Within vdW-DF2, ordered Cs0.5K0.5MgP [P4mm] is found to have a cell volume per atom of 29.2 A^3/atom.
InAuSb2 [P-4m2] was studied in PET-OMat-S (machine-learned potential) (remark: doubtful: it relaxed to a cell whose proportions differ from the given one's by over 8%), where its cell volume per atom equals 33.0 A^3/atom.
Within HSE06 hybrid DFT, hexagonal molybdenum phosphide (+1% (11-20) biaxial strain) is found to have a cell volume per atom of 14.3 A^3/atom. When unstrained MoP (P-6m2) is measured, the volume is 14.35 Å³/atom (diffraction).
ordered SnS0.5Te1.5 [Cm] was studied in HSE06+D3(BJ), where its cell volume per atom equals 32.8 A^3/atom.
Within rSCAN, ordered LiBeP0.5As0.5 [P-6m2] is found to have a cell volume per atom of 15.0 A^3/atom.
Al6PAs4Sb [P3m1] was studied in DFT-LDA, where its cell volume per atom equals 23.2 A^3/atom.
Within r2SCAN meta-GGA, antifluorite dimagnesium carbide is found to have a cell volume per atom of 13.3 A^3/atom.
HfZrTiN3 [C2] was studied in DFT (PBEsol), where its cell volume per atom equals 10.9 A^3/atom.
Within r2SCAN meta-GGA, CaLiAs [I4/mmm] is found to have a cell volume per atom of 21.9 A^3/atom.
SnB2TiSe6 [R-3] was studied in WC, where its cell volume per atom equals 22.7 A^3/atom.
CrCo2Ga [I4/mmm] was studied in SevenNet-0 (machine-learned potential), where its cell volume per atom equals 11.8 A^3/atom. Experimentally, CrCo2Ga (Fm-3m) has a volume of 12.23 Å³/atom (diffraction).
WPt [P4/nmm] was studied in DFT-LDA, where its cell volume per atom equals 15.0 A^3/atom.
Within GAM, KAg3SnSe4 [P-43m] is found to have a cell volume per atom of 35.7 A^3/atom.
Within r2SCAN+D3(BJ), InTe [R3m] is found to have a cell volume per atom of 36.0 A^3/atom. When InTe (Fm-3m) is measured, the volume is 29.22 Å³/atom (diffraction).
Within rMS-RPBEl, TiTaWAl [Pmmm] is found to have a cell volume per atom of 16.3 A^3/atom.
InAl2P3 [P3m1] (at 2 GPa) was studied in r2SCAN meta-GGA, where its cell volume per atom equals 21.6 A^3/atom.